First-principles data

Calculations on TiO2 (space group P42/nmc) with SevenNet-l3i5 (machine-learned potential) yield a cell volume per atom of 10 Å³/atom. As measured, TiO2 (P42/mnm) has a volume of 10.39 Å³/atom (300 K, diffraction).